DFT results

Within LDA, SnCdPb₂Te₄ (P4mm, tetragonal) is found to have a DOS within ~0.2 eV of EF of 0.124 states/eV per atom.
Within r2SCAN+SOC, neutral antisite Al on the Ti sublattice in Al₃Ru₆NbTi₂ (P3̄m1, trigonal) (36-site supercell) is found to have a DOS within ~0.4 eV of EF of 0.630 states/eV per atom.
Within GW (G0W0 from HSE06), ZnCdSSe (P4̄m2, tetragonal) is found to have a computed widest band gap in the vicinity of the Fermi level of 2.289 eV and a computed ε(lowest unoccupied) − ε(highest occupied) of 2.289 eV. Experiment gives Cd0.5Zn0.5S0.5Se0.5 (wurtzite, P63mc) a band gap of 2.45 eV (film, 300 K, optical transmission).
Within r²SCAN, the (001) surface of TiCuSb (I4/mmm) (13.4 Å film) is found to have a nearest-neighbor distance averaged over all atoms of 2.726 Å, a vertical distance between the film's topmost and bottommost nuclei of 11.04 Å and a minimum nearest-neighbour distance of 2.704 Å.
Within r2SCAN+rVV10, a Fe substitutional on Ni in NiSe₂O₅ (nickel diselenite) (C2/c, monoclinic) (site fraction 1/4) is found to have a total spin magnetic moment of the cell of 2 Bohr magnetons and a highest spin moment of any atom of 3.555 Bohr magnetons.
A Mn substitutional on Hf in Cu₄Ni₃Hf₂ (C2/m, monoclinic) (site fraction 1/8) was studied in GGA-PBEsol, where its DOS within ~0.4 eV of EF equals 0.554 states/eV per atom, its spin polarisation of the electronic states near the Fermi level equals -0.46 %, its total spin magnetic moment of the cell equals 4.012 Bohr magnetons and its highest spin moment of any atom equals 3.757 Bohr magnetons.
Pb2GeBr6 (P-31m) was studied in r2SCAN+rVV10, where its ΔHf equals -1.06 eV atom⁻¹.
A Cd substitutional on Si in epsilon-cobalt monosilicide (site fraction 1/16) was studied in PBEsol+DMFT, where its maximum PM-phase persistent d-shell moment equals 0.152 Bohr magnetons and its largest unscreened (instantaneous) d-shell local moment equals 1.304 Bohr magnetons.